DFT results

| formula | symmetry | case | method | remark | result | observed |
|---|---|---|---|---|---|---|
| SnSiC2 | P3m1 | -2.4% biaxial strain in the (0001) plane | MACE-MPA-0 (machine-learned potential) | - | strain energy Es 17.20 meV atom⁻¹; average in-plane normal stress (+ tensile, − compressive) -8.829 GPa | - |
| RuCoPd2Si8 | P4mm | +1.5% biaxial strain in the (001) plane | PET-OMat-S (machine-learned potential) | - | cell volume per atom 15.1 Å3/atom | - |
| Sb2OSe2 | P4/nmm | -1% [100] uniaxial strain | SevenNet-0+D3(BJ) (machine-learned potential) | - | strain energy Es 0.348 meV atom⁻¹; uniaxial stress (+ tensile, − compressive) -0.504 GPa | - |
| Zr3GeO8 | Pmm2 | - | PBEsol | doubtful | directionally averaged hole effective mass (harmonic mean) 2.158 m_0 | - |
| HfZrO4 | P-4m2 | -1.6% uniaxial strain along [110] | PET-OMat-S+D3(BJ) (machine-learned potential) | - | cell volume per atom 11.1 Å3/atom | - |
| GeSi5 | C2/m | +2% [010] uniaxial strain | PBEsol | - | strain energy Es 3.816 meV atom⁻¹; uniaxial stress (+ tensile, − compressive) 2.953 GPa | - |
| Na2PbClF6 | Fm-3m | - | PBEsol | - | E_f -1.69 eV atom⁻¹ | - |
| Mg2TiGeS6 | R3 | - | MACE-MPA-0 (machine-learned potential) | without LO-TO splitting | highest phonon wavenumber at q = 0 (without LO–TO splitting) 348 cm⁻¹ | - |
| SrMgSeTe | R3m | - | GW (G₀W₀@PBE) | - | theoretical Eg (direct) 2.824 eV | - |
| Al4P2AsSb | P-42m | - | LDA | - | electron effective mass m* 0.22 m_0 | - |
| AuSn2 | Pbca | ε_biax = -0.75% in the (001) plane | PBE | - | unit-cell parameter a 6.998 Å; unit cell dimension b 7.107 Å; c-axis lattice parameter 12.22 Å; crystallographic density Dx 9.491 g/cm³; average distance from each atom to its closest neighbor 2.780 Å; minimum first-shell distance around Au 2.777 Å | AuSn2 (oP24, Pbca): a = 6.86 Å (on the paper's own axes); unstrained AuSn2 (Pbca): density 10.168 g/cm³ (296.9 K, specific gravity of alloy at this composition) |
| ZnIn2S4 | - | 2D slab, in-plane εxx = εyy = +2.4% | r²SCAN | - | lowest zone-center optical phonon frequency (negative if imaginary) 22.57 cm⁻¹ | - |
| cubic perovskite CaTiO3 | - | at 3 GPa | r²SCANh | - | theoretical Eg (direct) 3.696 eV | CaTiO3 (orthorhombic perovskite, Pnma) at ambient pressure: smallest direct gap 3.5 eV (Gamma-Gamma, approximate) |
| FeCoNi2B4 | Pmm2 | Pmm2 atomic arrangement with 40% mixed pairs | PBE | - | net magnetization 0.16 Bohr magnetons per atom | - |
| ZrO2 | Pca21 | -1% biaxial strain in the (001) plane | r²SCAN | - | theoretical bandgap energy 4.37 eV | unstrained ZrO2 (phase not stated): band gap 5.8 eV |
| wurtzite ZnO | P6_3mc | +4.5% shear deformation between [11-20] and [0001] | LDA | without LO-TO splitting | highest phonon wavenumber at q = 0 (without LO–TO splitting) 555 cm⁻¹ | unstrained ZnO (P63mc): highest zone-centre phonon 551.7 cm⁻¹ (single crystal, 10 K, inelastic neutron scattering) |
| VHfS4 | C2/m | - | r²SCAN | doubtful: it includes the strain energy of another functional's geometry | E_f -1.36 eV atom⁻¹ | - |
| ZrP2 | Pnma | +3% [010] uniaxial strain | r²SCAN | - | density of states within about 0.4 eV of the Fermi energy 0.149 states/eV per atom; strain energy Es 9.718 meV atom⁻¹; uniaxial stress (+ tensile, − compressive) 5.956 GPa | - |
| Sc2AlN3 | R3 | - | PET-OMat-S+D3(BJ) (machine-learned potential) | - | elastic constant C44 127.3 GPa; Poisson's ratio (Hill) 0.320; longitudinal sound speed in the polycrystalline material 8.073 km/s; transverse elastic wave velocity in the polycrystal 4.153 km/s; Debye temperature from elastic wave velocities 600.6 K | - |
| TaW2MoSe8 | P3m1 | - | GFN1-xTB (tight binding) | - | density of states within about 0.4 eV of the Fermi energy 0.293 states/eV per atom | - |
| SiGe7 | P-43m | ε_biax = -2% in the (110) plane | PBEsol | - | strain energy Es 9.629 meV atom⁻¹; average in-plane normal stress (+ tensile, − compressive) -3.460 GPa | - |
| InGaN2 | P-4m2 | +3.6% shear deformation between [110] and [001] | RPBE | - | strain energy Es 5.631 meV atom⁻¹; shear stress σs 3.562 GPa | - |
| NbMoO5 | Amm2 | +2% (010) biaxial strain, out-of-plane dimension fixed | PBEsol | - | average distance from each atom to its closest neighbor 1.915 Å; minimum first-shell distance around O 1.826 Å; maximum distance from O to its first-shell neighbors 2.091 Å | - |
| Sn3SiGe4 | P3m1 | ε_biax = +0.5% in the (0001) plane | GFN1-xTB (tight binding) | - | strain energy Es 0.524 meV atom⁻¹; average in-plane normal stress (+ tensile, − compressive) 0.582 GPa | - |
| TiSiC2 | Cm | ε_biax = -0.8% in the (001) plane | PBE | - | theoretical bandgap energy 1.01 eV | - |
| HfAgGe | I4/mmm | - | PET-OMat-S (machine-learned potential) | - | cell volume per atom 18.4 Å3/atom | - |
| Bi2PS3 | P-3m1 | at 1 GPa | LDA | - | unit-cell parameter a 4.182 Å; c-axis lattice parameter 8.285 Å; crystallographic density Dx 7.214 g/cm³; average distance from each atom to its closest neighbor 2.748 Å; mean bond length between the P site and its 6 nearest neighbours 2.674 Å | - |
| Ga2AlP3 | Imm2 | - | PBE0@PBE | - | theoretical bandgap energy 2.84 eV | - |
| SrCr2As2 | I4/mmm | - | PBEsol | - | density of states within about 0.2 eV of the Fermi energy 0.693 states/eV per atom; largest atomic spin magnetic moment 2.329 μ_B | ordered moment 1.9 μB (polycrystal, for Cr, 12 K, neutron powder diffraction) |
| TaNb2AsO10 | P4mm | - | PBE | - | electron effective mass m* 0.37 m_0 | - |
| TiNiCu2Al8 | P422 | - | rSCAN | - | theoretical bandgap energy 0.00 eV | - |
| GaAl2B3N6 | Cm | -0.75% [010] uniaxial strain | PBE+D3(BJ) | - | electron effective mass m* 0.58 m_0 | - |